When a (110)-oriented PdPt2 surface in I4/mmm (9.8 Å film) is calculated with EAM (force field), the surface energy per unit area is 2.09 J/m².

We ran PBEsol on In3Ag2 in P4/mbm and found that its E_form is 0.03 eV per atom.

We ran r2SCAN+D3(BJ)-ATM on NbVS5 in P21/m and found that its electronic density of states near the Fermi level (within about 0.4 eV) is 0.380 states/eV per atom.

When a (10-10)-oriented RhGe4 surface in P3_121 (3.6 Å film) is calculated with r2SCAN+rVV10, the electron work function is 4.75 eV.

When Sn substituting for Sb in Pd2SbTe3 in P-3 (1 in 6) is calculated with LAK (remark: doubtful: it includes the strain energy of another functional's geometry), the substitution energy E_sub is -0.11 eV.

When the neutral point defect Cu_Mg in Cu9YMg2 in C2/m (36-atom cell, from the pure elements) is calculated with GAM (remark: doubtful: it includes the strain energy of another functional's geometry), the defect formation enthalpy ΔHf is 0.30 eV.

When PtSnTi2S8 in P3m1 is calculated with TASK, the calculated widest DOS gap near the Fermi level EF is 0.614 eV and the calculated energy gap between occupied and unoccupied states is 0.614 eV.

When LaTl5S4 in C2/m is calculated with r2SCAN+rVV10+SOC (remark: doubtful: it includes the strain energy of another functional's geometry), the E_form is -0.91 eV per atom.

We ran HISS on Sr2NH in R-3m and found that its calculated Eg is 3.13 eV.

When ordered In0.5Ga0.5Bi in C2/m is calculated with HSE06, the electronic density of states near the Fermi level (within about 0.2 eV) is 0.381 states/eV per atom.

We ran BEEF-vdW on a (001)-oriented Al4Cu2Ti3 surface in C2/m (20.3 Å film) (remark: doubtful: it includes the strain energy of another functional's geometry) and found that its surface energy per unit area is 1.71 J/m².

When a (110)-oriented CuGdS2 surface in P2_1/c (9.3 Å film) is calculated with HSE06, the E_vac − E_CBM is 2.97 eV.

We ran SOGGA on CoRuMg2Sb2 in C2/c and found that its electronic density of states near the Fermi level (within about 0.4 eV) is 0.588 states/eV per atom, its spin polarization P close to the Fermi level is -0.78 % and its largest on-site spin moment is 0.475 μ_B.

When a neutral La-on-Tl antisite (site 1 of 2) in LaScTl2Se4 in P2/m (32-atom cell) is calculated with TPSSh (remark: doubtful: the moment doesn't fit the electron count, so bands are partly filled on this k-mesh), the calculated widest DOS gap near the Fermi level EF is 1.099 eV, the calculated energy gap between occupied and unoccupied states is 0.000 eV, the total spin moment ms of the cell is 1 μ_B and the largest on-site spin moment is 0.244 μ_B.

When a (111)-oriented Co6Hf2B surface in Fm-3m (17.2 Å film) is calculated with N12, the magnetic moment per atom is 0.33 μB per atom.

We ran HSE06 on a (110)-oriented AlPtCoIr surface in P4mm (3.9 Å film) and found that its calculated Eg is 0.00 eV.

We ran MACE-MPA-0 (machine-learned potential) on Sn2AsTe in R-3m and found that its K0 is 48 GPa.

When Si2N2O in Cmc21 is calculated with r2SCAN, the cell volume per atom is 11.9 Å3/atom. In experiments on Si2N2O (Cmc21), the volume is 11.81 Å³/atom (diffraction).

We ran HSEsol on a (110)-oriented α-CV2 surface (3.5 Å film) and found that its electronic density of states near the Fermi level (within about 0.2 eV) is 0.330 states/eV per atom.

When the point defect Au_Hg in Hg3AsS4Br in P6_3mc (1 in 12) is calculated with PBEsol+D3(BJ), the calculated widest DOS gap near the Fermi level EF is 1.136 eV and the calculated energy gap between occupied and unoccupied states is 0.000 eV. As measured, undoped Hg3AsS4Br (P63mc) has a band gap of 2.43 eV (optical absorption).

We ran PBEsol on a (100) film of PdF4 (about 12 Å thick, with Br for the outermost F) and found that its E_vac − E_CBM is 7.36 eV.

When the point defect Sc_Hf in NiTiHfSi2 in I-4m2 (1 in 5) is calculated with HSE06, the substitution energy E_sub is -0.58 eV.

We ran HSE06 on the neutral point defect Va_O (site 2 of 5) in VTaO5 in Pmc2_1 (28-atom cell, from the pure elements) (remark: doubtful: it includes the strain energy of another functional's geometry) and found that its defect formation enthalpy ΔHf is 5.27 eV.

When a (100)-oriented Cr7V surface in I4/mmm (10.0 Å film) is calculated with r2SCAN+rVV10, the surface energy per unit area is 3.86 J/m².